Computed values

Task: estimate the HSE06 hybrid DFT result for Y$_2$LuAlO [P4/mmm] (at 10 GPa) (remark: without LO-TO splitting).
Answer: highest Γ-point phonon frequency 503 1/cm

Q: What does DFT-LDA give for β-tungsten disilicide (+1.6% uniaxial strain along [11-20]) (remark: without LO-TO splitting)?
A: The highest Γ-point phonon frequency is 427 1/cm.
In the lab, WSi2 (I4/mmm) shows a highest zone-centre phonon of 450 cm⁻¹ (film, Raman scattering).

Q: What does r2SCAN meta-GGA give for CdTl$_4$P$_4$S [R3m] (at 1.5 GPa) (remark: without LO-TO splitting)?
A: The highest Γ-point phonon frequency is 317 1/cm.

Q: What does GGA-PBEsol give for Mg2HgZn5Se8 [P3m1] (-1.5% uniaxial strain along [11-20]) (remark: without LO-TO splitting)?
A: The highest Γ-point phonon frequency is 333 1/cm.

Task: estimate the GGA-PBEsol result for Sr$_3$CdIn$_2$ [P4/mmm] (remark: without LO-TO splitting).
Answer: highest Γ-point phonon frequency 114 1/cm

Task: estimate the PET-MAD-S 1.6 (machine-learned potential) result for Zr2AgCu [P4mm] (remark: without LO-TO splitting).
Answer: highest Γ-point phonon frequency 212 1/cm

Task: estimate the GGA-PBEsol result for La$_6$MnZnN$_2$ [I4/mmm] (remark: without LO-TO splitting).
Answer: highest Γ-point phonon frequency 376 1/cm

Q: What does GGA-PBEsol give for MnGaGe [P4/nmm] (-1.2% biaxial strain in the (100) plane) (remark: without LO-TO splitting)?
A: The highest Γ-point phonon frequency is 286 1/cm.

Task: estimate the r2SCAN meta-GGA result for Cs$_2$NaIrCl$_6$ [Fm-3m] (-0.8% uniaxial strain along [110]) (remark: without LO-TO splitting).
Answer: highest Γ-point phonon frequency 328 1/cm

Task: estimate the GGA-PBEsol result for In$_3$Al$_2$P$_2$Sb$_3$ [R3m] (+1.5% uniaxial strain along [1-100]) (remark: without LO-TO splitting).
Answer: highest Γ-point phonon frequency 401 1/cm

Task: estimate the r2SCAN meta-GGA result for PbSn [R-3m] (-1% uniaxial strain along [1-100]) (remark: without LO-TO splitting).
Answer: highest Γ-point phonon frequency 163 1/cm

Q: What does GGA-PBEsol give for ScGeNO2 [Imma] (remark: without LO-TO splitting)?
A: The highest Γ-point phonon frequency is 747 1/cm.

Q: What does r2SCAN meta-GGA give for Sr$_2$CdAsSb [Cmc2$_1$] (remark: without LO-TO splitting)?
A: The highest Γ-point phonon frequency is 166 1/cm.

Q: What does PET-OMAD-S (machine-learned potential) give for CaAg$_2$In [P4/mmm] (remark: without LO-TO splitting)?
A: The highest Γ-point phonon frequency is 204 1/cm.

Task: estimate the rev-vdW-DF2 result for Nb$_2$Se [P4/nmm] (remark: without LO-TO splitting).
Answer: highest Γ-point phonon frequency 256 1/cm

Q: What does PET-OMat-S (machine-learned potential) give for Ag$_2$CuAl [Imm2] (remark: without LO-TO splitting)?
A: The highest Γ-point phonon frequency is 251 1/cm.

Q: What does r2SCAN meta-GGA give for NaAlAsH [P6$_3$mc] (remark: without LO-TO splitting)?
A: The highest Γ-point phonon frequency is 1675 1/cm.

Task: estimate the GGA-PBEsol result for BeCdHg$_3$S$_5$ [R3m] (remark: without LO-TO splitting).
Answer: highest Γ-point phonon frequency 603 1/cm

Q: What does GGA-PBEsol give for cubic rubidium fluorosilicate (remark: without LO-TO splitting)?
A: The highest Γ-point phonon frequency is 718 1/cm.
As measured, it has a highest zone-centre phonon of 732 cm⁻¹ (powder, infrared absorption in Nujol mull).

Q: What does GGA-PBEsol give for Li2Cd2BrCl5 [P1] (remark: without LO-TO splitting)?
A: The highest Γ-point phonon frequency is 284 1/cm.

Task: estimate the r2SCAN+rVV10 result for Mo$_2$Pt$_2$Se$_7$Te [P3m1] (remark: doubtful: a missing or small moment may come from starting with too little spin, or none; without LO-TO splitting).
Answer: highest Γ-point phonon frequency 272 1/cm

Task: estimate the r2SCAN+D3(BJ) result for BaSeSO$_6$ [R3] (+0.8% biaxial strain in the (0001) plane) (remark: without LO-TO splitting).
Answer: highest Γ-point phonon frequency 1253 1/cm

Q: What does GGA-PBEsol give for Ca$_2$In$_3$GaTe$_8$ [Pm] (remark: without LO-TO splitting)?
A: The highest Γ-point phonon frequency is 212 1/cm.

Task: estimate the HSE06 hybrid DFT result for Pt$_5$Mg [P4/mmm] (on the lattice of Pt5Ag) (remark: without LO-TO splitting).
Answer: highest Γ-point phonon frequency 286 1/cm